We ran scalar-relativistic r2SCAN on the yttrium–rhenium neutral-atom pair in isolation (spin treatment: unrestricted, state: lowest found) and found that its 2M_S at R = 0.8 Å is 0.00, its 2M_S at R = 0.9 Å is 0.00, its 2M_S at R = 1 Å is 0.00, its 2M_S at R = 1.1 Å is 0.00, its 2M_S at R = 1.2 Å is 0.00 and its 2M_S at R = 1.3 Å is 0.00. When the Mo(855) surface (Im-3m, cubic) (miscut from (211), without reconstruction) is calculated with r2SCAN+rVV10 on rescaled PBEsol geometries (remark: not checked against measurements), the specific surface energy is 3.6 J/m². Measurements on Mo (Im-3m) find a mean surface energy of 3 J/m². We ran DD-r2SCAN on phosphorus on the hafnium site (P_Hf) in monoclinic HfO2 (lowest formation energy configuration for each q) (remark: not checked against measurements) and found that its (-/+) thermodynamic transition level above the valence band edge is 3.69 eV, its pressure derivative of the (+1/-1) level position above the valence-band maximum is 13 meV/GPa and its pressure coefficient of E_C − ε(+1/-1) is -5 meV/GPa. When AlMe3 adsorbed on bare Ge(100), with buckled dimers (p(2×2)) (not dissociated, surface concentration 0.78E14 cm-2) is calculated with rev-vdW-DF2//r2SCAN+rVV10 (remark: the same calculation in r2SCAN+rVV10 missed its lab check; counts from the monomer, though the vapour can be largely dimers; at best metastable, as a reacted form is lower in r2SCAN+rVV10), the adsorption energy, defined as E(adsorbate/surface) − E(surface) − E(free adsorbate) is -0.58 eV. We ran r2SCAN with a full core hole on an O atom (neighbours Ga at 1.91 Å (which has 4 O), Zn at 2.04 Å (4 O), In at 2.14 Å (5 O), In at 2.21 Å (6 O); 3.8 Å from the defect) at an O vacancy (charge +2; the missing O was bonded to 2 In, 1 Ga and 1 Zn; nearest metals Ga at 2.3 Å, In at 2.3 Å, In at 2.5 Å, Zn at 2.7 Å and In at 3.6 Å) in amorphous In-Ga-Zn-O (In:Ga:Zn = 4:1:1) (broadening = 1 eV, energy calibrated to expt. ZnO peak) (remark: such values missed their lab check; a learned potential made the glass; includes a lasting rearrangement of the glass) and found that its O K-edge absorption threshold (taken at a cross-section of 0.25 Mb) is 532.31 eV, its E_centroid (O K-edge XAS, 528–548 eV) is 538.77 eV, its O K-edge XAS peak position (1st of 3 peaks) is 534.0 eV, its hν at the 2nd of 3 O K-edge absorption maxima is 540.3 eV and its O K-edge photoabsorption peak location (no. 3 of 3) is 545.0 eV. We ran RPBE on r2SCAN+rVV10 geometries on Ag adatom on a free-standing 1H-WSe2 monolayer with a nearest-neighbour Se divacancy in the top layer (remark: not checked against measurements) and found that its top-to-bottom penetration barrier (E_b) from the as-landed adsorbed state is 4.34 eV and its permeation barrier through the sheet from the lower side, relative to the adsorption site where the atom lands is 2.91 eV. We ran PBEsol on rutile-phase TiO2 with 4 substitutional Ce on the Ti sublattice per 8-formula-unit supercell (one quasi-random supercell, fully relaxed lattice, P1 symmetry, parent rutile axes a ≤ b) (remark: not checked against measurements; the rutile cell is partly reconstructed; undoped rutile TiO2 comes out much too soft; includes local shifts around the defects) and found that its mean Ti polar displacement ⟨u_a⟩ is 0.107 angstrom, its average b-axis polar displacement of titanium atoms is 0.106 angstrom and its mean polar displacement Δ_Ti along c is 0.183 angstrom. We ran r2SCAN-D4//ωB97X-D3(BJ) on the gas-phase ion-pair dissociation e⁻ + TaOCl2 → TaCl2⁺ + O⁻ + e⁻ (remark: not checked against measurements) and found that its reaction threshold energy from thermochemistry at 0 K is 14.44 eV. When the reaction O-H* + Sn(OMe)4 → O-Sn(OMe)3* + MeOH (first ligand exchange) on hydroxylated wurtzite ZnO(0001) with 5.6 bridging OH/nm² (surface supercell of 1.08 nm²) is calculated with rev-vdW-DF2//r2SCAN+rVV10 (remark: not checked against measurements; other bonds change too; the polar slab has an unscreened field), the adsorption energy before reaction (negative if bound) is -2.83 eV. When the surface reaction CH2OH* → CHOH* + H* on the Si-terminated IrSi(011) surface (axes b < a < c) is calculated with rev-vdW-DF2 (remark: not checked against measurements), the ΔE_rxn (species adsorbed separately) is 0.16 eV. When SiMe3(NMe2) adsorbed on bare RuAl(110) (not dissociated, surface concentration 1.00E14 cm-2) is calculated with r2SCAN+rVV10, the Bader charge on the adsorbate (net, positive for electron loss) is 0.00 e and the adsorption-induced work function change is -1.28 eV. When a single Mo adatom on two layers of pseudomorphic Co on Cu(100) is calculated with PBEsol (remark: not checked against measurements; functionals disagree on its spin; the added element's arrangement is assumed), the lowest-barrier direction's hop activation energy is 0.655 eV and the E_a for exchange with a surface atom is 0.524 eV. We ran r2SCAN on a Zn atom (bonded to 4 O; 2.57 Å from the defect) at an O vacancy (charge 0; the missing O was bonded to 1 In, 1 Ga and 2 Zn; nearest metals Zn at 1.5 Å, Ga at 1.7 Å, In at 1.9 Å, Zn at 2.6 Å and Zn at 3.6 Å) in amorphous In-Ga-Zn-O (In:Ga:Zn = 2:1:2) (remark: such values missed their lab check; a learned potential made the glass) and found that its C_Q(⁶⁷Zn) is 33.5 MHz and its quadrupolar asymmetry parameter η_Q is 0.30. We ran r2SCAN with semicore states on an O atom (bonded to 2 Ga and 1 Zn at 1.79 to 2.06 Å) in amorphous In-Ga-Zn-O (In:Ga:Zn = 3:2:1) (sample 2, generated by quenching, no defect introduced) (remark: such values missed their lab check; a learned potential made the glass) and found that its ¹⁷O quadrupole coupling C_Q (eQV_zz/h) is 4.02 MHz. When an O atom (bonded to 3 Ga; 3.20 Å from the defect) at interstitial H (charge -1; as a hydroxyl; nearest metals Ga at 2.4 Å, Ga at 2.4 Å, Ga at 2.8 Å, Ga at 3.0 Å and Ga at 3.3 Å) in amorphous Ga2O3 is calculated with LAK on r2SCAN geometries (remark: such values missed their lab check; a learned potential made the glass; metals trap two of the electrons, and in HSE06 such forms are almost never as stable as charge +1; includes a lasting rearrangement of the glass), the ¹⁷O quadrupole coupling C_Q (eQV_zz/h) is 5.21 MHz. We ran CCSD(T)//PBE0-D3(BJ) on the gas-phase reaction [SbI3]2 → 2 SbI3 (remark: not checked against measurements; the dimer is a loose pair) and found that its dissociation enthalpy ΔH at 298 K is 33.9 kJ/mol. When AlN (wurtzite), Ca content 16.7% and Si content 16.7% of cation sites ((0001) film, biaxial strain ε = -1%, one quasi-random cation arrangement in an Al32Ca8Si8N48 cell) is calculated with r2SCAN (remark: the same calculation in HSE06 missed its lab check), the theoretical VBM–CBM gap (counting any defect levels) is 3.0 eV. When a 2-atom W cluster on bare GaAs(110) (lowest form found, including any reaction with the surface) is calculated with HSE06+D3(BJ)//r2SCAN+rVV10 (remark: the same calculation in r2SCAN+rVV10 missed its lab check; it reacts with the surface, and a lower structure may well be missing), the average binding energy per atom of the supported cluster, free-atom reference (positive = bound) is 5.53 eV. We ran rev-vdW-DF2 on the cyclo-CH(O)CHCHCHCHCH adsorption structure on Ru(10-15) (remark: this method missed its lab check) and found that its formation energy E_f with respect to gaseous H2O, CH4 and H2 is 4.41 eV. We ran r2SCAN on an O atom (bonded to 1 Ga and 2 Zn; 3.09 Å from the defect) at interstitial H (charge -1; as H on metal; nearest metals Ga at 1.7 Å, Zn at 1.8 Å, Zn at 2.1 Å, Zn at 3.3 Å and Ga at 3.7 Å) in amorphous InGaZnO4 of low density (5.53 g/cm³) (remark: not checked against measurements; a learned potential made the glass; usually not the lowest form at this charge; includes a lasting rearrangement of the glass; without the cell's charged background, about 0.2 eV higher per unit of positive charge; with the core hole its sign may differ) and found that its initial-state ΔBE(O 1s) vs. the O mean in the defect-free film is -0.64 eV and its initial-state contribution to the O 1s binding energy shift, referenced to the same atom with no defect present is -0.08 eV. We ran rev-vdW-DF2 on an ordered monolayer of the phosphonic acid C8H19O3P (R-PO(OH)2 → RPO3H* + H*, R = octyl, H* on a surface anion) on bare rutile TiO2(110) (3.49 molecules per nm², 2 per cell) (remark: this kind of calculation missed its lab check; sensitive to the slab's thickness; protons moved, so the layer isn't quite the equation's product) and found that its SAM thickness (uncoated surface's top atom to molecules' top atom, H atoms excluded) is 8.3 angstrom. We ran r2SCAN+rVV10 on polar orthorhombic (Pca21) Hf0.5Zr0.5O2 with Ce on 6.25% of the cation sites ((111) film at +2% biaxial strain, one quasi-random Hf15Zr15Ce2O64 cell, lowest unconstrained path found for polarization reversal in 32 formula units) (remark: not checked against measurements; the saddle is unconfirmed) and found that its ΔE_sw (switching barrier) is 24.3 meV per formula unit. When the reaction of adsorbed cyclo[CH(O)CH2CH2CHCHCH] with adsorbed O to adsorbed cyclo[CCHCH(O)CH2CH2CH] and OH on W(110) is calculated with r2SCAN+rVV10//rev-vdW-DF2 (remark: the same calculation in rev-vdW-DF2 missed its lab check), the E_TS − E_IS, with the reactants adsorbed separately as the initial state is 1.62 eV. We ran transition-state theory on optB88-vdW//r2SCAN+rVV10 on tricarbonyl(cycloheptatriene)molybdenum adsorbed on a full inhibitor layer of (dimethylamino)trimethylsilane (bound by SiMe3(NMe2) + H* → SiC3H9* + C2H7N; 2.7 per nm²), less one molecule per cell, on a-Al2O3 (7.2 OH/nm²) (in-plane cell area 1.11 nm², pressure of the gas 10 Pa) (remark: not checked against measurements; one patch of a glass that a learned potential made; the slab has a lower form; with estimated vibrations) and found that its log10 θ_mol,eq (fractional, non-reactive) at 250 °C is -4.7. We ran r2SCAN on ZrO2 with the monoclinic P21/c structure, Fe acceptors on 18.8% of the cation sublattice, O-site vacancies (4.69%) providing charge compensation (zero stress, one Zr26Fe6O61 special quasirandom structure (SQS)) (remark: not checked against measurements; an electronic state is unsure) and found that its smallest of the three pseudocubic lattice parameters is 5.144 angstrom, its b_pc (a_pc ≤ b_pc ≤ c_pc) is 5.158 angstrom and its longest pseudocubic lattice constant is 5.316 angstrom. We ran a collision-limit estimate on ωB97M(2)//PBE0-D3(BJ) on the gas-phase reaction InCl(OiPr)2 → InCl(OiPr) + OiPr (remark: not checked against measurements) and found that its upper bound on log10(k∞/s⁻¹) at 200 °C is -13.4, its upper bound on log10(k∞/s⁻¹) at 300 °C is -7.5 and its upper bound on log10(k∞/s⁻¹) at 400 °C is -3.4. We ran r2SCAN + T-matrix and Boltzmann transport on a copper substitutional (Cu_C) in cubic diamond (C) (1×10^20 uncharged defects per cm³, each with 3 unpaired electrons) (remark: this method missed its lab check; leaves out scattering by the defect's spin or reorientation) and found that its κ_L (300 K, boundary MFP 20 nm) is 63.4 W/(m K), its κ_L (300 K, boundary MFP 100 nm) is 173 W/(m K) and its κ_L (300 K, boundary MFP 1000 nm) is 335 W/(m K). We ran r2SCAN+rVV10 on W impurity at the coincidence-matched Ru(0001)/bilayer-graphene heterointerface (one solute per 0.82 nm² of interface, 13:16 surface-cell match, rotation angle 13.9°, graphene under -1% and -1% in-plane strain) (remark: not checked against measurements; an idealized interface, with no sites tried inside the graphene) and found that its solute segregation energy to the free Ru fracture surface relative to a substitutional site in bulk Ru (negative if bound) is -0.35 eV. When a Si atom (in C3H9Si; bonded to 3 C, and to Al of the surface) of the adsorbed product of the step SiMe3(NMe2) → SiMe3* + NMe2* on bare Al(111) (coverage 0.91 per nm²) is calculated with r2SCAN on r2SCAN+rVV10 geometries (remark: the product may have lower forms), the net Bader charge of the silicon atom in the ground state is 1.66 e, the net Bader charge of the core-ionized silicon atom, core-hole charge included is 0.98 e and the number of electrons gained by the adsorbate on core-hole formation from Bader analysis, which overestimates the charge transfer is 0.67. We ran RPBE//rev-vdW-DF2 on CH3C(ads) on Mo5Si3(110) with Si termination (remark: the same calculation in rev-vdW-DF2 missed its lab check) and found that its formation energy relative to CH4(g) and H2(g) is 2.04 eV. We ran r2SCAN on a free-standing 1.24 nm thick (010) film of TiSi2 (Fddd) (with a the shortest axis and c the longest, 18 atomic layers, both faces Si-terminated and cut 0.72 Å above the next Ti layer, 300 K, current along [100]) (remark: not checked against measurements) and found that its ballistic-limit G/W is 9.23 G₀/nm, its ballistic Landauer conductance per cross-sectional area G/A is 0.579 ×10¹⁵ S/m², its ballistic conductance per area normalized to the bulk value is 0.865 and its σ/σ_bulk (same constant τ) is 0.621. We ran DD-PBE0 on HSE06 geometries on Cr on Si's site in beta-Si3N4 (P63/m) (charge -1, spin 3/2, about Cs symmetry, nucleus: Si with 4 N at 1.68 to 1.76 Å, 3.0 Å from the atom with the most spin, mean of 2 alike) (remark: the isotropic part lacks core polarization) and found that its isotropic HFCC of ²⁹Si is -3.18 MHz and its silicon-29 dipolar hyperfine coupling constant (A∥ − A_iso)/2 is -0.75 MHz.